First-principles data

HfZr₃S₈ in C222, orthorhombic by r²SCAN → effective mass of electrons 0.25 m_0
Ge3S2Se in P-3m1 by PET-OMAD-S (machine-learned potential) → average volume per atom 19.8 Å³ per atom
PbCd5Se6 in P3m1, +2.4% biaxial strain in the (0001) plane by HSE06@PBE → calculated energy band gap 1.13 eV
Be₃ZnO₃Se in Pm, monoclinic, -1.5% [100] uniaxial strain by GGA-PBE → average volume per atom 11.2 Å³ per atom
Al₈P₇Sb in R3m, rhombohedral by MACE-MPA-0 (machine-learned potential) → bulk modulus K 89 GPa
YSc₃Al₂N₆ in C2, monoclinic, +1% (001) biaxial strain by r²SCAN → average volume per atom 11.2 Å³ per atom
Ga₃AlAs₄ in Pmm2, orthorhombic by PET-OMAD-S (machine-learned potential) → frequency of the lowest Γ-point optical mode (negative values denote imaginary frequencies) 66.36 1/cm
CdCu₃S₄ in P3m1, trigonal by WC → density of electronic states g(E) within roughly 0.2 eV on either side of the Fermi level 0.732 states/eV per atom
Sr₂HfO₄ in I4/mmm, tetragonal, at the lattice parameters of Sr₂TiO₄ by r²SCAN → frequency of the lowest Γ-point optical mode (negative values denote imaginary frequencies) 122.2 1/cm
GaAl2Sb3 in P3m1, at 2 GPa by GGA-PBEsol → unit cell dimension a 4.300 Å, cell length c 10.53 Å, density ρ 4.816 g/cm³, mean nearest-neighbor separation 2.629 Å, shortest Al–X distance (X in the first shell) 2.634 Å, distance from Al to its farthest first-shell neighbor 2.642 Å
GaAlN₂ in Pmc2₁, orthorhombic by PET-OMat-S (machine-learned potential) → frequency of the lowest Γ-point optical mode (negative values denote imaginary frequencies) 142.2 1/cm
NaLaZr₂O₆ in Amm2, orthorhombic by GGA-PBEsol → average volume per atom 13.9 Å³ per atom
Li2NbAsO6 in R3 by GGA-PBE → ΔE_f -2.04 eV/atom
Hf2S3Se, sheet by RPBE → calculated direct band gap 1.148 eV
NaLiNb₂Se₆ in R32, rhombohedral, at 6 gigapascals by AM05 (remark: doubtful) → density of electronic states g(E) within roughly 0.2 eV on either side of the Fermi level 0.189 states/eV per atom
HfO2 in P42/nmc by AM05 → average volume per atom 10.9 Å³ per atom; vs observed: HfO2 (P21/c): volume = 11.53 Å³/atom (diffraction)
palladium dibromide in R3̄m, rhombohedral, at the lattice parameters of NiBr₂ by rev-vdW-DF2 → density of electronic states g(E) within roughly 0.2 eV on either side of the Fermi level 1.668 states/eV per atom, average v_F 2.350 10⁵ m/s
Mn3Fe9Co4 in Pmmm by GGA-PBE → average volume per atom 11.4 Å³ per atom
LiC in Immm, orthorhombic, +1.2% (001) biaxial strain by GGA-PBEsol → strain energy per atom 1.078 meV per atom, average in-plane stress (tensile positive) 1.474 GPa
NbW2MoSe8 in Pmm2 by PBE+D3(BJ) → average volume per atom 20.0 Å³ per atom
barium titanium oxide in C222₁, orthorhombic, +1.5% [001] uniaxial strain by rigid-ion Morse (force field) (remark: doubtful) → average volume per atom 13.4 Å³ per atom; vs observed: unstrained BaTiO3 (R3m): volume = 12.84 Å³/atom (diffraction)
graphite (carbon) in P6₃/mmc, hexagonal by rVV10 (remark: doubtful) → frequency of the lowest Γ-point optical mode (negative values denote imaginary frequencies) -49.55 1/cm
IrPtSi2 in P21/m by GGA-PBE → density of electronic states g(E) within roughly 0.2 eV on either side of the Fermi level 0.129 states/eV per atom
Ti4Ta3VC8 in C2/m, +2.4% uniaxial strain along [001] by GGA-PBE → strain energy per atom 8.160 meV per atom, uniaxial stress (tension positive) 10.84 GPa